Simulation summary

1. SrRuB (space group P4/nmm): r²SCAN+rVV10 computed band gap Eg 0.00 eV
2. ZnGaBS₄ (space group I-4): HSE06 hybrid DFT ΔEf -0.73 eV per atom
3. WO₃ (space group P4/nmm): r2SCAN meta-GGA volume per atom 13.9 Å³ per atom; vs measured: volume = 13.83 Å³/atom (diffraction)
4. Li₃GaN₂ (space group Ia-3): HSE06 hybrid DFT ΔEf -0.58 eV per atom
5. Th₃Ru (space group Cmcm), wavelength: 633, thickness: 10: DFT (PBEsol) b* (yellowness/blueness) 2, CIE 1976 a,b chroma 2, solar-weighted absorptance of a planar surface 27 %, visible light transmission (VLT) at 10 nm film thickness 16 %, hyperbolic bandwidth 0.00 eV, polarization contrast in reflectance at 633 nm 10 points
6. Hg₃S₂F₂ (space group I2₁3): r2SCAN meta-GGA mass density 8.54 g cm⁻³, E_hull (compound itself excluded from the hull) -52 meV atom⁻¹, cohesive energy 2.19 eV per atom; vs measured: density = 8.68 g/cm³ (powder, X-ray density)
7. NaGeBr₃ (space group Cc): r²SCAN+rVV10 mass density 3.70 g cm⁻³, cohesive energy 2.97 eV per atom
8. ordered HfSe₀.₅S₁.₅ (space group R-3m): r²SCAN+rVV10 magnetic moment per atom 0.00 μ_B/atom
9. Rb2NaScCl6 (space group Fm-3m): HSE06 hybrid DFT computed band gap Eg 5.54 eV
10. ZnP₂ (space group I4₁22): r²SCAN+rVV10 mass density 3.84 g cm⁻³, E_hull (compound itself excluded from the hull) 90 meV atom⁻¹, cohesive energy 3.15 eV per atom; vs measured: ZnP2 (β, monoclinic, P21/c): density = 3.55 g/cm³
11. Sr₈H₈I₅Br₃ (space group Pm): r²SCAN+rVV10 magnetic moment per atom 0.00 μ_B/atom
12. Na₂PbCl₆ (space group P312): r²SCAN with spin-orbit coupling VB-edge spin splitting Δv from r2SCAN 1 meV, Rashba parameter at the VBM (r2SCAN) 0.02 eV Å, CB-edge spin splitting Δc from r2SCAN 0.000 meV, CBM Rashba splitting parameter calculated with r²SCAN 0.00 eV Å, r2SCAN VBM valley splitting 0.000 meV